First-principles data

TaW2Nb2 (I4/mmm) by BEEF-vdW -> DOS within ~0.2 eV of EF 0.901 states/eV per atom
orthorhombic dicalcium cuprate (Ca₂CuO₃) (Immm, No. 71) by HSE03 -> calculated energy band gap 0.00 eV [measured: band gap = 1.7 eV (electron spectroscopy)]
monoclinic Ba2 Br1 C1 I1 N2 (Cm, No. 8), under 1.5 GPa pressure by HSE06+BSE -> ground-state direct-exciton binding energy 1.180 eV, lowest bright exciton energy 4.390 eV, refractive index at λ = 589 nm from the Bethe–Salpeter equation 2.079
rhombohedral F6 Na1 Rh1 (R-3, No. 148) by AM05 -> calculated energy band gap 0.00 eV
tetragonal Ge3 O8 Si1 (P-4, No. 81), -1.2% (001) biaxial strain by rev-vdW-DF2 -> calculated direct band gap 4.196 eV
trigonal H2 In1 N1 (P3m1, No. 156) by r2SCAN+D3(BJ) -> calculated density 4.250 g cm⁻³, nearest-neighbor distance averaged over all atoms 1.386 Å, a-axis lattice constant 3.547 Å, cell parameter along the c axis 4.693 Å, mean distance between the In site and its first-shell neighbors 1.751 Å
rhombohedral Ge1 Sc2 Se1 (R-3m, No. 166), lattice parameters set to Sc₂GeS values by vdW-DF3-opt1 -> calculated energy band gap 0.00 eV
Cu3Au-type NbIr₃, +0.75% (001) biaxial strain by PBEsol -> DOS within ~0.2 eV of EF 0.400 states/eV per atom, average vF 6.047 10⁵ m/s, ΔE vs. the undeformed cell 3.080 meV/atom, average in-plane stress (tensile positive) 4.449 GPa